Compound, Space group, Theory, Volume [Å³ per atom], lab value
β-UO3, P21, BEEF-vdW, 16.2, UO3 (Pm-3m): volume 18.06 Å³/atom (diffraction)
sursassite (Al3H3Mn2O14Si3), -, BEEF-vdW, 9.5, volume 9.33 Å³/atom (diffraction)
AgVO2(IO3)2, Pccn, r2SCAN+rVV10, 13.4, -
C, Fd-3m, r2SCANh, 5.6, volume 5.67 Å³/atom (diffraction)
NaCl-type sodium iodide, -, revTPSS, 34.3, volume 33.90 Å³/atom (diffraction)
AsBrHg3S4, P6_3mc, revPBE+D3, 24.1, -
CaO5Te2, P2_1/c, DFT (r2SCAN), 17.1, "volume 16.87 Å³/atom (293 K, diffraction)"
barium zinc oxysulfide, Cmcm, BEEF-vdW, 20.3, "volume 19.47 Å³/atom (240 K, diffraction)"
tetragonal LaOCl, P4/nmm, r2SCAN+D3, 19.4, "volume 19.47 Å³/atom (293 K, diffraction)"
double perovskite tricalcium tungstate, -, optB88-vdW, 12.9, volume 12.91 Å³/atom (diffraction)
spinel zinc thiochromite, -, DFT (r2SCAN), 17.9, volume 17.72 Å³/atom (diffraction)
2D layered perovskite cesium antimony iodide, -, r2SCAN+D3, 45.8, volume 46.04 Å³/atom (diffraction)